First-principles data

formula  symmetry  system  method  remark  result  experimental value
V4Cr5  I4/mmm  (110)-oriented surface, 6.1 Å slab  DFT-r2SCAN  -  mean distance to the nearest neighbour 2.430 Å; distance between the film's outermost nuclei 3.974 Å; shortest distance between two atoms 2.401 Å  -
manganese gallium oxide (MnGa2O4)  C2/m  (110)-oriented surface, 11.5 Å slab  DFT-HSE06  not the ground state  largest spin moment on one atom 4.372 μB  -
rutile SnO2  P42/mnm  Rh substituting for Sn, 1 in 16  DFT (LDA)  doubtful: it includes the strain energy of another functional's geometry  substitution energy 3.52 eV  -
MgIrZn  I4mm  (110)-oriented surface, 17.8 Å slab  DFT-r2SCAN  -  density of states within about 0.2 eV of the Fermi level 0.362 states/eV per atom  -
In6GaPAs6  Imm2  neutral As vacancy (V_As) (site 1 of 6), 28 atoms per supercell, pure elements as reference  TM  doubtful: it includes the strain energy of another functional's geometry  formation energy 2.33 eV  -
Ag4ZnCdAl2Te8  C2  -  MACE-MPA-0 (machine-learned potential)  -  shear modulus (Hill average) 12.30 GPa; Young's modulus (Hill average) 33.27 GPa; highest zone-centre vibration of the computed cell 279.5 cm⁻¹; energy of mixing from Ag2ZnAlTe4 and Ag2CdAlTe4 in the I-4 structure 2.408 meV/atom; Poisson's ratio (Hill average) 0.352; longitudinal speed of sound in a polycrystal 3.174 km/s  -
vacancy-ordered double perovskite potassium hexachlorotitanate(IV)  -  (111)-oriented surface, 22.5 Å slab  DFT-PBEsol  -  surface energy 0.06 J/m2  -
Rb2ZrCl4Br2  C2/m  (010)-oriented surface, 3.6 Å slab  DFT-HSE06  -  calculated band gap 4.60 eV  bulk Rb2ZrCl4Br2 (alloy, Fm-3m): optical gap 3.78 eV (optical band gap)
CdPb3SSeTe2  Fmmm  -  PET-OMAD-S (machine-learned potential)  doubtful: the cell and its end members may not have kept one structure  energy of mixing from Pb4SSeTe2 and Cd4SSeTe2 in the Pmmm structure -4.267 meV/atom  -
Nb5Se4  I4/m  Pb atom occupying a Nb lattice site (Pb_Nb) (7-fold site), 1-in-15 replacement  DFT-r2SCAN  -  substitution energy 3.21 eV  -
Ti2InN  P63/mmc  Sn atom occupying a Ti lattice site (Sn_Ti), 1-in-16 replacement  DFT-PBEsol  -  density of states within about 0.4 eV of the Fermi level 0.515 states/eV per atom  -
SrYGa  P4/nmm  neutral Y antisite on the Sr site (Y_Sr), periodic cell with 24 atoms  HLE17  -  density of states within about 0.4 eV of the Fermi level 0.671 states/eV per atom  -